First-principles data

1. β-lithium gallium oxide: hybrid DFT (HSE06) calculated energy band gap 5.12 eV; vs lab value: band gap = 5.6 eV (powder, optical band gap)
2. LiAuTe (F-43m), element: Te: PBEsol, harmonic DFT-PBEsol per-axis ⟨u²⟩^(1/2) of Te at T = 298 K 0.105 Å
3. yttrium rhenium carbide (YReC) (No. 12): r2SCAN+rVV10 volumetric mass density 10.18 g/cm^3, cohesive energy Ec 6.85 eV per atom, electronic density of states at the Fermi level N(EF) 0.647 per eV per atom
4. cesium tetrafluoroarsenite (No. 4): DFT (r2SCAN) electronic dielectric constant 2.16, frequency of the lowest Γ-point optical mode 24 cm^-1, maximum zone-center phonon frequency with LO-TO splitting 652 cm^-1, average frequency ω_avg of the polar lattice vibrations 77 cm^-1
5. B8 magnesium telluride, spin polarization neglected: DFT (r2SCAN) volumetric mass density 4.79 g/cm^3, cohesive energy Ec 2.99 eV per atom; vs lab value: MgTe (phase not stated): cohesive energy = 132 kcal/mol (four-coordinate structure); MgTe (wurtzite, P63mc): density = 3.85 g/cm³
6. barium lanthanum zinc oxide (BaLa2ZnO5) (No. 140), temperature: 300, grain: 20: DFT (r2SCAN) lattice thermal conductivity along the most conductive direction at 300 K (BTE, r2SCAN) 2.83 W/(m·K), κL (avg., isotopically pure, 300 K, r2SCAN-BTE) 2.57 W/(m·K), proportion of heat-carrying phonon scattering due to four-phonon interactions in an r2SCAN BTE calculation at 300 K 10 %, cutoff MFP giving half of the total lattice thermal conductivity at 300 K by the BTE with the r2SCAN meta-GGA 16.4 nm
7. thulium ruthenium germanide (TmRuGe) (No. 62): DFT (r2SCAN) heat of formation -0.80 eV per atom
8. KBa2Ge2Cl (Cmmm): DFT (PBEsol) V/N 33.2 Å³ per atom